Computed values

olivine-type LiMgPO4
functional: r2SCAN+D3
formation energy: -2.8 eV per atom

monoclinic Cu2GeS3 in #9
functional: r2SCAN meta-GGA
formation energy: -0.4 eV per atom
measured: formation enthalpy = -213.7 kJ/mol (298 K, EMF with Cu4RbCl3I2 solid electrolyte)